Computed values

## HfMoO5 (Pnma, no. 62)
HSE06+D3 results
calculated band gap: 4.07 eV

## W3Sn2 (Pmmn, no. 59)
r2SCAN results
atomic volume: 20.7 Å3/atom

## PaZr3Re6Os2 (P3m1, no. 156)
r2SCAN results
net magnetization: 0.00 μB per atom

## zirconium dioxide (Pnma, no. 62), spin polarisation off
r2SCAN+rVV10 results
crystallographic density Dx: 5.83 g/cc
atomization energy per atom: 7.67 eV per atom
lab value: ZrO2 (P21/c): cohesive energy 7.59 eV per atom (atomization enthalpy at 298 K, from measured heats, thermochemical cycle); ZrO2 (phase not stated): density 5.73 g/cm³ (298 K)

## Ba2MgIrO6 (P63mc)
r2SCAN results
atomic volume: 13.8 Å3/atom

## YTiF7 (Pmmn)
r2SCAN+rVV10 results
formation enthalpy: -4.00 eV per atom

## Cu2PdGeO5 (Pmma, no. 51)
r2SCAN results
atomic volume: 12.8 Å3/atom

## Pb3SnTe4 (P4/mmm, no. 123)
r2SCAN+rVV10 results
crystallographic density Dx: 7.73 g/cc
energy above the convex hull of competing phases: 5 meV per atom
atomization energy per atom: 3.28 eV per atom

## BaLa2Se4 (I-42d, no. 122)
r2SCAN results
B0: 53 GPa

## TiSi2N4 (Pnma)
r2SCAN+rVV10 results
atomic volume: 11.2 Å3/atom

## Li2Co2Rh2Ga5 (Pmmn, no. 59)
r2SCAN results
calculated band gap: 0.00 eV

## KTaO2 (P6_3/mmc, no. 194)
r2SCAN+rVV10 results
crystallographic density Dx: 8.44 g/cc
energy above the convex hull of competing phases: 126 meV per atom
atomization energy per atom: 6.07 eV per atom

## marcasite-type ruthenium diphosphide (Pnnm, no. 58)
r2SCAN+rVV10 results
atomic volume: 14.5 Å3/atom
lab value: volume 14.42 Å³/atom (diffraction)

## LaBi3O6 (P-1, no. 2), spin polarisation off
r2SCAN+rVV10 results
formation enthalpy: -1.95 eV per atom

## FePdPt (C2/m, no. 12)
r2SCAN results
B0: 205 GPa

## SrGa4O7 (C2/c)
r2SCAN results
crystallographic density Dx: 4.65 g/cc
energy above the convex hull of competing phases: 4 meV per atom
atomization energy per atom: 5.06 eV per atom

## Cr2FeP3 (Pnma, no. 62), double counting: fixed, bands: pbesol, kelvin: 600
PBEsol+DMFT at 600 K with a fixed double counting results
relative DMFT spectral weight of the magnetic ions at the poorer gap edge (taken as 0 for no gap or a gap set by a wide band): 0.00 %

## YFeIr (Cmcm, no. 63)
r2SCAN results
formation enthalpy: -0.55 eV per atom

## rock-salt SnSe (Fm-3m)
r2SCAN+rVV10 results
atomic volume: 26.8 Å3/atom
lab value: volume 27.27 Å³/atom (diffraction)

## Ca2BeO3 (Cmcm, no. 63)
r2SCAN results
crystallographic density Dx: 3.18 g/cc
energy above the convex hull of competing phases: 139 meV per atom
atomization energy per atom: 5.75 eV per atom

## La2MgSnTe6 (P2_1/m, no. 11)
r2SCAN+rVV10 results
formation enthalpy: -1.20 eV per atom

## La2SiN2S2 (P-1)
r2SCAN+rVV10 results
atomic volume: 20.3 Å3/atom

## Ta6Re4Au (I4/mmm, no. 139), (001) surface plane
r2SCAN results
E_vac − EF: 4.64 eV

## nickel(II) oxide (P6_3/mmc, no. 194)
r2SCAN results
B0: 214 GPa
lab value: NiO (Fm-3m): bulk modulus 185 GPa (from the lattice parameter under pressure)